Simulation summary

crystal; symmetry; system; theory; remark; result; expt.
ordered Sn0.5Si0.5O2; F-43m; -; MACE-MPA-0+D3(BJ) (machine-learned potential); -; "vL (polycrystal) 7.284 km s⁻¹; transverse sound velocity vt of the polycrystalline aggregate 3.104 km s⁻¹; Debye temperature ΘD from the average sound velocity 368.5 K"; -
niobium iron antimonide; F-43m; [001]–[110] shear strain: +4.5%; GW (G0W0 from PBE); -; calculated lowest direct band-gap energy E_dir 0.816 eV; -
Al2Ga2N3As; P3m1; [0001]–[1-100] shear strain: +3.6%; DFT (PBE); doubtful: the average over energy may be far from the value at the Fermi level itself, and can even change the other way; density of states within about 0.2 eV of the Fermi energy 0.114 states/eV per atom; -
GaBN2; R3m; under 5 GPa pressure; MS2; -; average volume per atom 8.6 Å³/atom; -
PbSc2CuO6; P-6m2; -; MACE-MPA-0 (machine-learned potential); -; lowest zone-center optical phonon frequency (negative if imaginary) -92.31 cm-1; -
zircon-type scandium(III) phosphate; I41/amd; (001) in-plane biaxial strain of +0.5%; DFT (PBEsol); -; "hole effective mass (harmonic mean over directions) 2.419 m_e; strain energy Es 0.272 meV/atom; half-trace of the in-plane stress tensor (compression negative) 1.270 GPa"; -
ordered Ga0.5Al0.5N; P3m1; -1.5% [11-20] uniaxial strain; DFT-LDA; -; "lowest zone-center optical phonon frequency (negative if imaginary) 180.9 cm-1; average ε∞ 4.990; n_avg (long-wavelength limit, mean over directions) 2.234"; Ga0.5Al0.5N (alloy, P63mc): electronic permittivity = 4.4 (film, in the basal plane, infrared ellipsometry)
Bi3SbTe6; -; freestanding sheet, in-plane εxx = εyy = +2.4%; r2SCAN meta-GGA; doubtful; E_vac − E_VBM 5.52 eV; -
B3 aluminum monophosphide; -; (001) in-plane biaxial strain of -0.8%; DFT (PBE); -; lowest zone-center optical phonon frequency (negative if imaginary) 431.1 cm-1; -
InAl4GaN6; P3m1; +3% biaxial strain in the (10-10) plane; HSE06@PBE; -; calculated lowest direct band-gap energy E_dir 2.267 eV; -
SnGeSb4S8; C2/m; -; rVV10; -; average volume per atom 24.7 Å³/atom; -
Ru2ReSi; Fm-3m; -; r2SCAN meta-GGA; -; calculated E_gap 0.00 eV; -
cubic perovskite PbSnO3; Pm-3m; at 7.5 GPa; DFT-LDA; -; calculated E_gap 2.17 eV; PbSnO3 (Fd-3m) at ambient pressure: band gap = 2.8 eV (powder, UV-vis diffuse reflectance)
AlInGa6Sb8; F-43m; +3% biaxial strain in the (110) plane; PET-OMat-S (machine-learned potential); -; average volume per atom 32.3 Å³/atom; -
Al2GaScO6; P-3m1; -; r2SCAN meta-GGA; -; ΔEf -3.09 eV atom⁻¹; -
GaMnPt2; Fm-3m; at the lattice parameters of Co2MnGa; RPBE; -; magnetic moment 0.95 μB/atom; -
cubic SrZrO3; Pm-3m; +1% biaxial strain in the (111) plane; DFT (PBE); -; calculated E_gap 3.21 eV; -
NbGeO4; P2/c; -; DFT (PBEsol); -; ΔEf -2.20 eV atom⁻¹; -
ordered CsCl0.5Br0.5; P4/mmm; -; MACE-MPA-0 (machine-learned potential); -; average volume per atom 39.6 Å³/atom; -
ordered CuIn0.5Al0.5S2; P-3m1; -; r²SCAN+D3(BJ); -; ΔEf -0.70 eV atom⁻¹; -
CoAl; P-6m2; -; DFT (PBE); doubtful; density of states within about 0.2 eV of the Fermi energy 0.629 states/eV per atom; -
NiFe2Co; P4/mmm; at the lattice parameters of CoPd2Ni; LDA (VWN); -; "density of states within about 0.2 eV of the Fermi energy 1.233 states/eV per atom; DOS spin polarization near EF -73.23 %; largest atomic spin magnetic moment 2.792 Bohr magnetons"; -
Zr2CN; C2/m; (001) in-plane biaxial strain of +1.2%; DFT (PBE); -; average volume per atom 12.8 Å³/atom; -
WC-type NbN; P-6m2; +2% biaxial strain in the (0001) plane, other dimensions held; optB88-vdW; -; "density of states within about 0.2 eV of the Fermi energy 0.130 states/eV per atom; strain energy Es 20.45 meV/atom; half-trace of the in-plane stress tensor (compression negative) 14.03 GPa"; -
ordered NaTa0.5Nb0.5S3; R3; -; WC; doubtful: it includes the strain energy of another functional's geometry; ΔEf -0.95 eV atom⁻¹; -
CoRu6Mo3; P3m1; (0001) in-plane biaxial strain of -1.5%; PET-OMat-S (machine-learned potential); -; "strain energy Es 10.16 meV/atom; half-trace of the in-plane stress tensor (compression negative) -7.948 GPa"; -
ordered Mg0.875Cd0.125O; P2/m; at the lattice parameters of Mg7ZnO8; DFT (PBE); -; "mean NN distance 2.096 angstrom; average Cd-site bond length (6 nearest neighbors) 2.262 angstrom"; -
AlGaNSb; Pmm2; -; DFT-LDA; -; average volume per atom 17.9 Å³/atom; -
ordered Zn0.5Cd0.5S0.5Se0.5; Pm; -; revPBE+D3(BJ); -; calculated lowest direct band-gap energy E_dir 1.021 eV; Zn0.5Cd0.5S0.5Se0.5 (wurtzite, P63mc): band gap = 2.43 eV (film, 300 K, optical transmission)
AgSrSeH; P4/nmm; -; DFT (PBE); doubtful; hole effective mass (harmonic mean over directions) 0.673 m_e; -
NiCo2Fe3; P2/m; -; DFT-LDA; -; magnetic moment 2.05 μB/atom; -
simple cubic elemental antimony; -; -; DFT (PBE); doubtful; density of states within about 0.2 eV of the Fermi energy 0.515 states/eV per atom; -